Calculated properties

PBE run on PbSi3CGe3 in Pmm2, +2% biaxial strain in the (100) plane, other dimensions held finished: density of states within about 0.2 eV of the Fermi energy = 0.194 states/eV per atom
MACE-MPA-0 (machine-learned potential) run on TaTiCo6 in P-6m2 finished: lowest Γ-point phonon frequency excluding acoustic modes (imaginary reported as negative) = 93.44 cm⁻¹
PBEsol run on ScAlN2 in Pna21 finished: E_form = -1.62 eV per atom
r2SCAN run on KZnLuH6 in P3m1 (remark: doubtful: it relaxed to a cell whose proportions differ from the given one's by over 8%) finished: calculated direct gap E_g,dir = 1.861 eV
PBE run on Ni4GeSi3 in R3 finished: length of lattice vector a = 6.433 Å, lattice constant c = 8.015 Å, crystal density = 6.792 g cm⁻³, mean nearest-neighbour distance = 2.384 Å, d_min(Ge–first shell) = 2.452 Å, maximum first-shell bond length around germanium = 2.499 Å
PBE+D3(BJ) run on InGa3TeSe3 in P3m1 (remark: doubtful: the gap is so narrow that the bands may be inverted) finished: electron band mass = 0.07 m₀
rev-vdW-DF2 run on HfZrTi2Se8 in P3m1, ε_biax = +1% in the (0001) plane finished: mean atomic volume = 23.5 A^3/atom
PBE+D3(BJ) run on ZnSiN2 in P-6m2 finished: length of lattice vector a = 3.139 Å, lattice constant c = 5.406 Å, crystal density = 4.374 g cm⁻³, mean nearest-neighbour distance = 1.812 Å
WC run on Co in Fd-3m (remark: doubtful: it includes the strain energy of another functional's geometry) finished: total energy relative to the hexagonal close-packed (A3) phase = 224.9 meV per atom
PBE run on YCo9Si2 in I41/amd finished: total magnetic moment per atom = 0.78 μ_B/atom
HSE06@PBE run on 19H-SiC in P3m1 finished: calculated direct gap E_g,dir = 4.160 eV [measured: SiC (3C, F-43m): smallest direct gap = 5.8 eV (X5v-X1c critical point transition, assigned with band calculation, reflectivity)]
PBEsol run on A-type Y2O3 finished: static ε_r = 19.3 [measured: Y2O3 (Ia-3): static permittivity = 15 (approximate value)]
WC run on YBa2Cu3O7 in Pmmm, uniaxial strain ε = -1% along [100] (remark: doubtful) finished: density of states within about 0.4 eV of the Fermi energy = 0.344 states/eV per atom
MACE-MPA-0 (machine-learned potential) run on TiCo6Ge3Si3 in P3m1 finished: lowest Γ-point phonon frequency excluding acoustic modes (imaginary reported as negative) = -69.32 cm⁻¹
PBE run on CaMn2PAs in P3m1, at 4 GPa finished: length of lattice vector a = 3.967 Å, lattice constant c = 6.727 Å, crystal density = 4.634 g cm⁻³, mean nearest-neighbour distance = 2.441 Å
MACE-MPA-0+D3(BJ) (machine-learned potential) run on MgLaScO4 in I4mm, at 4 GPa finished: mean atomic volume = 11.9 A^3/atom
PBE run on α-cristobalite SiO2 in P41212 finished: lowest Γ-point phonon frequency excluding acoustic modes (imaginary reported as negative) = 74.10 cm⁻¹
BLYP run on B2 AuCd in Pm-3m finished: mean atomic volume = 19.9 A^3/atom [measured: volume = 18.30 Å³/atom (diffraction)]
MACE-MPA-0 (machine-learned potential) run on Ce2HfO6 in P-3m1 finished: mean atomic volume = 12.7 A^3/atom
MACE-MPA-0 (machine-learned potential) run on LiSbO2 in R-3m finished: lowest Γ-point phonon frequency excluding acoustic modes (imaginary reported as negative) = -196.7 cm⁻¹
PBE0@PBE run on K2Sn2Se5 in C2/c finished: calculated direct gap E_g,dir = 2.502 eV
PBE run on Ir2P in Fm-3m finished: E_form = -0.40 eV per atom
PET-MAD-S 1.6 (machine-learned potential) run on AsNbSe4 in Cmmm finished: mean atomic volume = 24.7 A^3/atom
LDA run on tetragonal ZrO2 finished: calculated bandgap energy = 3.88 eV [measured: band gap = 5.8 eV (tetragonal)]